[HSE06 hybrid DFT] Rb4Sr4AsPBi2 (space group I4mm), on the lattice of Cs4Sr4AsPBi2: computed band gap = 1.1 eV
[DFT-LDA] K3AlGa2Sb3H3 (space group Cm, No. 8): computed band gap = 1.0 eV
[Hartree-Fock] orthorhombic ZnGeN2 (space group Pna21), +2% uniaxial strain along [100], other dimensions held: computed band gap = 10.9 eV [experimental value: unstrained ZnGeN2 (Pna21): band gap = 3.3 eV (approximate value)]
[r2SCAN meta-GGA] Sc6CuAuIn4 (space group I4/mmm, No. 139), +3% biaxial strain in the (001) plane: computed band gap = 0.0 eV
[HISS] CaZr2Pd2 (space group I4/mmm, No. 139): computed band gap = 0.0 eV
[r²SCAN+rVV10] MgPt2Ni (space group Cmmm, No. 65): computed band gap = 0.0 eV
[HSE06 hybrid DFT] AgSiAs (space group R3m, No. 160), on the lattice of AgSiP: computed band gap = 0.8 eV
[HISS] ordered Cd0.6Hg0.4Se0.4Te0.6 (space group R3m, No. 160): computed band gap = 0.5 eV
[HSE06 hybrid DFT] Sr2Sb2O2S3 (space group C2/m, No. 12), +1.2% biaxial strain in the (001) plane: computed band gap = 1.6 eV [experimental value: unstrained Sr2Sb2O2S3 (P21/c): band gap = 2.44 eV (powder, diffuse reflectance)]
[r²SCAN+SOC] SrTiSb (space group I4/mmm, No. 139), +1% biaxial strain in the (110) plane: computed band gap = 0.0 eV
[DFT-LDA] ordered Cd0.25Hg0.25Zn0.5S (space group R3m, No. 160), -1.5% uniaxial strain along [11-20]: computed band gap = 0.5 eV
[r2SCAN meta-GGA] Hf2CB (space group P4/nmm, No. 129): computed band gap = 0.0 eV